Simulation summary

Within r2SCAN+rVV10, Ho2MgSn2 (space group #127) is found to have a heat of formation of -0.73 eV atom⁻¹.
BaPd2S4 (space group #11) was studied in HSE, where its heat of formation equals -1.02 eV atom⁻¹.
Within r2SCAN+rVV10, K4GeSe4 (space group #218) is found to have a heat of formation of -1.19 eV atom⁻¹.
YNi2Ga5 (space group #71) was studied in r²SCAN, where its heat of formation equals -0.51 eV atom⁻¹.
Within r²SCAN, TmTa2B6 (space group #191) is found to have a heat of formation of -0.78 eV atom⁻¹.
Cu2MnTe3 (space group #44) was studied in r²SCAN, where its heat of formation equals -0.21 eV atom⁻¹.
Within r²SCAN, In6Pb (space group R-3) is found to have a heat of formation of 0.01 eV atom⁻¹.
In the lab, Co2MnGe (Fm-3m) shows a formation enthalpy of -126.4 kJ/mol (powder, 298 K, high-temperature direct synthesis calorimetry). Within r²SCAN, L21 Co2MnGe is found to have a heat of formation of -0.27 eV atom⁻¹.
Within r²SCAN, LiSb3O8 (space group #14) is found to have a heat of formation of -1.63 eV atom⁻¹.
Cu2HgIn2S5 (space group Cm) was studied in r²SCAN, where its heat of formation equals -0.55 eV atom⁻¹.
Within r²SCAN, AgCu2PS4 (space group #31) is found to have a heat of formation of -0.34 eV atom⁻¹.
Within r²SCAN, RuSi4P4 (space group #1) is found to have a heat of formation of -0.41 eV atom⁻¹.